First-principles data

1. SnPt₅Y₁₀ (P4/nbm): r2SCAN meta-GGA (remark: the magnetic order is undecided) maximum atomic magnetic moment μ_max 0.05 μ_B, saturation magnetization 0.03 T, absolute DOS spin polarization at EF 2 %
2. SrCeGd11Cu3O24 (P1): r2SCAN meta-GGA (remark: the magnetic order is undecided) maximum atomic magnetic moment μ_max 6.86 μ_B, saturation magnetization 0.15 T, ferromagnetic stabilization energy relative to the lowest competing magnetic order -3 meV per magnetic atom
3. HfCoCuSn (F-43m): r2SCAN meta-GGA maximum atomic magnetic moment μ_max 0.84 μ_B, saturation magnetization 0.00 T, ferromagnetic stabilization energy relative to the lowest competing magnetic order -31.9 meV per magnetic atom
4. Os₃Mn₂Si (Cmcm): r2SCAN meta-GGA maximum atomic magnetic moment μ_max 3.23 μ_B, saturation magnetization 0.89 T, absolute DOS spin polarization at EF 100 %, ferromagnetic stabilization energy relative to the lowest competing magnetic order 39 meV per magnetic atom
5. CoHPO₃ (R3̄): r2SCAN+U+rVV10 (remark: the magnetic order is undecided) maximum atomic magnetic moment μ_max 2.63 μ_B, saturation magnetization 0.00 T, ferromagnetic stabilization energy relative to the lowest competing magnetic order 0.0 meV per magnetic atom
6. Cr₃GaO₆ (R3): HSE06 hybrid DFT maximum atomic magnetic moment μ_max 2.46 μ_B, saturation magnetization 0.36 T, ferromagnetic stabilization energy relative to the lowest competing magnetic order -35 meV per magnetic atom
7. TcZr₂Y₁₂CaO₂₄ (R3̄): r2SCAN meta-GGA (remark: the magnetic order is undecided) maximum atomic magnetic moment μ_max 0.67 μ_B, saturation magnetization 0.02 T, ferromagnetic stabilization energy relative to the lowest competing magnetic order 0.0 meV per magnetic atom
8. FeCo3Si4 (R3): r2SCAN meta-GGA maximum atomic magnetic moment μ_max 0.98 μ_B, saturation magnetization 0.00 T, absolute DOS spin polarization at EF 0.00 %, ferromagnetic stabilization energy relative to the lowest competing magnetic order -9 meV per magnetic atom
9. Mn₃C₂ (R3̄c): r2SCAN meta-GGA maximum atomic magnetic moment μ_max 2.22 μ_B, saturation magnetization 1.65 T, absolute DOS spin polarization at EF 28 %, ferromagnetic stabilization energy relative to the lowest competing magnetic order 78 meV per magnetic atom
10. Cs3CoFeWN4 (P1): r2SCAN meta-GGA maximum atomic magnetic moment μ_max 2.81 μ_B, saturation magnetization 0.00 T, ferromagnetic stabilization energy relative to the lowest competing magnetic order -48.2 meV per magnetic atom
11. TaNb2O6 (P-421m): r2SCAN meta-GGA (remark: the magnetic order is undecided) maximum atomic magnetic moment μ_max 0.20 μ_B, saturation magnetization 0.00 T, absolute DOS spin polarization at EF 0.00 %, ferromagnetic stabilization energy relative to the lowest competing magnetic order -1 meV per magnetic atom
12. BaMnF4 (Cmc21): r2SCAN+U maximum atomic magnetic moment μ_max 4.20 μ_B, saturation magnetization 0.00 T, ferromagnetic stabilization energy relative to the lowest competing magnetic order -15 meV per magnetic atom; vs measured: ordered moment = 4.8 μB (for Mn, neutron diffraction)